Computed values

DFT-r2SCAN run on Be2Cd3STe4 (R3m) finished: volume = 28.3 Å³/atom
DFT-HSE06 run on BaLuTe2 (P4/mmm) finished: density of states within about 0.2 eV of the Fermi level = 0.431 states/eV per atom, mean Fermi velocity = 6.633 10⁵ m/s
DFT-PBEsol run on Hf4CoAg (P4/mmm) finished: volume = 18.5 Å³/atom
rVV10 run on BN (Fmm2), +1.5% shear strain between [100] and [010] finished: energy relative to the unstrained cell = 0.066 meV/atom, shear stress = 0.153 GPa
TASK run on rhombohedral Al4C3 (R-3m) finished: computed band gap = 2.02 eV [measured: band gap 3.0 eV (approximate value)]
DFT-r2SCAN run on SrMg2ZnGa (I4mm) finished: resistivity times mean free path, ρλ (along c) = 10.72 10⁻¹⁶ Ω m²
DFT-PBEsol run on TiPd2Cd (P4/mmm) finished: lowest optical phonon at the zone centre (negative if imaginary) = 98.25 cm⁻¹
DFT-HSE06 run on LiPd2Au9 (P-3m1) finished: volume = 16.8 Å³/atom
AM05 run on CuSnF6 (P-1) (remark: doubtful) finished: lowest optical phonon at the zone centre (negative if imaginary) = 141.9 cm⁻¹
MACE-MPA-0 (machine-learned potential) run on Y2CoPtB (P4/mmm), under biaxial strain of +3% in the (110) plane finished: lowest optical phonon at the zone centre (negative if imaginary) = -44.62 cm⁻¹
PET-OMat-S (machine-learned potential) run on Na2SnH6 (Fm-3m) finished: bulk modulus = 20 GPa
DFT-PBEsol run on Cs2SrZn2S4 (C2/m) finished: mean electronic relative permittivity = 4.656, long-wavelength refractive index (mean over directions) = 2.158
DFT-r2SCAN run on ZnSiO3 (R3c) finished: electron effective mass = 0.34 m_e
DFT-HSE06 run on SrCe3Hg4 (Im-3m) (remark: doubtful: it includes the strain energy of another functional's geometry) finished: energy of mixing from CeHg and SrHg in the Pm-3m structure = 34.25 meV/atom
TPSS run on VWPt2 (Cmmm) finished: volume = 14.7 Å³/atom
DFT-PBEsol run on SrTiO3 (R-3) finished: volume = 13.1 Å³/atom [measured: SrTiO3 (Pm-3m): volume 11.91 Å³/atom (diffraction)]
DFT-HSE06 run on NaY2AgSe4 (P2/m), -1% uniaxial strain along [010] finished: computed band gap = 2.46 eV
DFT-r2SCAN run on SiGe (Imm2), -2.4% biaxial strain in the (001) plane, other dimensions held finished: lowest optical phonon at the zone centre (negative if imaginary) = 102.7 cm⁻¹
AM05 run on Ta2V3Mn (R-3m) (remark: doubtful: it includes the strain energy of another functional's geometry) finished: formation energy = -0.24 eV/atom
DFT-HSE06 run on Ca2Sn3Zn (P1) finished: computed band gap = 0.00 eV
DFT-PBEsol run on VCuAs (P4/nmm) finished: formation energy = -0.26 eV/atom
AM05+SOC run on AlHfIr2 (Fm-3m) finished: volume = 15.4 Å³/atom
PET-OMat-S (machine-learned potential) run on Y4RuNi3 (P4/mmm) finished: elastic constant C44 = 29.87 GPa, Poisson's ratio (Hill average) = 0.321, longitudinal speed of sound in a polycrystal = 4.450 km/s, transverse speed of sound in a polycrystal = 2.284 km/s, elastic Debye temperature = 283.4 K
DSH run on rutile SnO2, [100] axis strained by +2.4%, remaining dimensions unchanged finished: computed band gap = 3.83 eV [measured: unstrained SnO2 (rutile, P42/mnm): band gap 3.7 eV (0 K)]